At the GGA-PBEsol level, Zr2TaGe2 [P4/mbm] shows a formation energy of -0.80 eV/atom.
According to r²SCAN, the (101) surface of TiNb2Ga4 [I4/mmm] (8.4 Å film) has a mean distance to the nearest neighbour of 2.661 Å, a distance between the film's outermost nuclei of 6.684 Å and a shortest distance between two atoms of 2.622 Å.
According to r²SCAN, a (0 1 0)-oriented HfPt3Pd4 surface [Immm] (8.0 Å thick layer) has a mean distance to the nearest neighbour of 2.711 Å, a distance between the film's outermost nuclei of 6.083 Å and a shortest distance between two atoms of 2.664 Å.
At the r²SCAN+D3(BJ) level, a nanosheet of silver(II) triflate [P-1] (1L) shows a cleavage energy of 0.11 J/m2.
At the DFT-LDA level, Pd_Ta in tantalum pentoxide [Cmmm] (1/8 substitution) (remark: doubtful: it includes the strain energy of another functional's geometry) shows a substitution energy of 10.97 eV.
At the SG4 level, Hf3Zr2C5 [I4/mmm] shows a density of states within about 0.4 eV of the Fermi level of 0.154 states/eV per atom.
At the GGA-PBEsol level, a (1 1 0)-oriented MnPdAl2 surface [P4/mmm] (8.0 Å thick layer) shows a surface energy of 1.86 J/m2.
According to rSCAN, a neutral Al-on-Mo antisite in W3Mo3Al2 [R32] (32-atom cell) has a density of states within about 0.4 eV of the Fermi level of 0.430 states/eV per atom.
According to HISS, Co_Ni in MgNi2P2 [I4/mmm] (1/10 substitution) has a density of states within about 0.4 eV of the Fermi level of 0.296 states/eV per atom.
According to HSE, Ge_O (next to 2 V) in hafnium pyrovanadate [Pa-3] (1/28 substitution) (remark: doubtful: differences from other cells or methods may come from unequal k-meshes, smearings or other settings) has a largest spin moment on one atom of 0.509 μB.
According to r²SCAN, a (1 0 0)-oriented La2Au2Ga surface [P4/mbm] (15.7 Å thick layer) has a surface energy of 1.02 J/m2.
According to PET-OMAD-S (machine-learned potential), ZrTa2Nb3 [P4/mmm] has a shear modulus (Hill average) of 17.51 GPa, a Young's modulus (Hill average) of 50.33 GPa, an elastic constant C11 of 166.3 GPa, an elastic constant C12 of 125.7 GPa, an elastic constant C13 of 115.3 GPa and an elastic constant C33 of 167.0 GPa.
At the HSE level, a (11-20)-oriented BaNi3 surface [R-3m] (6.1 Å thick layer) shows a density of states within about 0.2 eV of the Fermi level of 0.255 states/eV per atom, a spin polarisation near the Fermi level of 29.85 % and a largest spin moment on one atom of 0.997 μB.
According to WC, a (1 0 0)-oriented sodium chromate surface [I-42m] (13.8 Å thick layer) has a theoretical band gap of 2.80 eV.
When MgZnO2 (alloy, P63mc) is measured, the band gap is 4.5 eV (film). At the HSE level, a (1 0 0)-oriented MgZnO2 surface [Pmma] (14.8 Å thick layer) shows a theoretical smallest direct gap of 4.106 eV.
At the r²SCAN level, Cu2Ru3O8 [C2/m] shows a formation energy of -0.95 eV/atom.